{"compound": "RbAsCl4", "space_group": "C2, no. 5", "method": "DFT-PBEsol", "remark": "doubtful", "hole mass (harmonic mean over directions) [m_e]": 5.283}
{"compound": "NaZnCdInS4", "space_group": "P1, no. 1", "system": "P1 ordered phase, 80% dissimilar pairs", "method": "DFT-r2SCAN", "remark": "doubtful", "hole mass (harmonic mean over directions) [m_e]": 0.997}
{"compound": "Pb2STe", "space_group": "P-1, no. 2", "method": "DFT-r2SCAN", "volume [Å³ per atom]": 30.5}
{"compound": "InScGe2O7", "space_group": "C2/m", "method": "MACE-MPA-0 (machine-learned potential)", "volume [Å³ per atom]": 13.2}
{"compound": "KNaCeCl6", "space_group": "Cm, no. 8", "method": "DFT-HSE06", "calculated smallest direct gap [eV]": 3.396}
{"compound": "famatinite Cu3SbS4", "system": "+1% uniaxial deformation along [001]", "method": "PBEsol+D3", "density of states within about 0.2 eV of the Fermi level [states/eV per atom]": 0.209}
{"compound": "V7Rh", "space_group": "Im-3m, no. 229", "method": "BEEF-vdW", "volume [Å³ per atom]": 13.4}
{"compound": "KTlMnSnI6", "space_group": "R3, no. 146", "system": "keeping the TlAgMnSnI6 lattice", "method": "TASK", "net moment [μB per atom]": 0.50}
{"compound": "ZrRuFeSn", "space_group": "F-43m, no. 216", "method": "WC", "remark": "doubtful: it includes the strain energy of another functional's geometry", "energy of formation [eV per atom]": -0.38}
{"compound": "CoTi3Cu4", "space_group": "P4mm", "system": "on the lattice of CoNi3Cu4", "method": "DFT-PBEsol", "remark": "doubtful: two programs disagree under PBEsol", "extinction coefficient at 589 nm": 4.123, "extinction coefficient at 193 nm": 2.357}
{"compound": "TiNiPt2AlGa", "space_group": "Pmm2, no. 25", "system": "Pmm2 ordered phase, 50% dissimilar pairs", "method": "DFT-PBEsol", "volume [Å³ per atom]": 14.0}
{"compound": "Mg3La3Pt2Pd", "space_group": "P-62m", "method": "rVV10", "density of states within about 0.2 eV of the Fermi level [states/eV per atom]": 0.762}
{"compound": "IrCo4Ni2", "space_group": "R3m", "system": "-1% biaxial strain in the (0001) plane", "method": "DFT-r2SCAN", "volume [Å³ per atom]": 11.3}
{"compound": "SrLa2NbO6", "space_group": "R-3", "method": "LAK", "remark": "doubtful: it includes the strain energy of another functional's geometry", "energy of formation [eV per atom]": -3.29}
{"compound": "Hg4SSeTe2", "space_group": "C2, no. 5", "method": "SOGGA11", "remark": "doubtful: it includes the strain energy of another functional's geometry", "energy relative to the I-42m order [meV/atom]": -5.825}
{"compound": "ZrRuMnAl", "space_group": "F-43m", "system": "-0.8% uniaxial strain along [001]", "method": "DFT-PBEsol", "net moment [μB per atom]": 0.49}
{"compound": "Cu2SnS2Te", "space_group": "Imm2, no. 44", "method": "DFT-PBEsol", "calculated band gap [eV]": 0.00}
{"compound": "sphalerite zinc telluride", "method": "DFT-PBEsol", "calculated smallest direct gap [eV]": 1.259, "experiment": "band gap = 2.25 eV (cubic, 300 K)"}
{"compound": "CsAg2TlSe2", "space_group": "P-3m1", "method": "TPSSh", "calculated smallest direct gap [eV]": 0.825}
{"compound": "Pd6HfGe4", "space_group": "P-6m2, no. 187", "system": "keeping the Ni6HfGe4 lattice", "method": "vdW-DF2", "density of states within about 0.4 eV of the Fermi level [states/eV per atom]": 0.382}
{"compound": "C4H6N4O4", "space_group": "R-3, no. 148", "system": "at 2 gigapascals", "method": "r2SCAN+D3(BJ)", "remark": "doubtful: two programs disagree under rVV10", "lattice constant c [Å]": 5.974, "experiment": "C4H6N4O4 (R-3) at ambient pressure: a = 23.093, c = 6.603 Å (293 K, diffraction)"}
{"compound": "CaLaZn", "space_group": "I4mm, no. 107", "method": "vdW-DF-cx", "volume [Å³ per atom]": 28.9}
{"compound": "YRh2B2C", "space_group": "I4/mmm, no. 139", "method": "DFT-HSE06", "lowest optical phonon at the zone centre (negative if imaginary) [cm⁻¹]": 109.7}
{"compound": "Zr5Te4", "space_group": "I4/m, no. 87", "method": "revTPSS", "density of states within about 0.2 eV of the Fermi level [states/eV per atom]": 0.619}